Simulation summary

Q: What does MACE-MPA-0 (machine-learned potential) give for Ni3Sn [P63/mmc] (+1.2% uniaxial strain along [1-100])?
A: The volume is 13.0 Å³ per atom.
In the lab, unstrained Ni3Sn (P63/mmc) shows a volume of 12.89 Å³/atom (diffraction).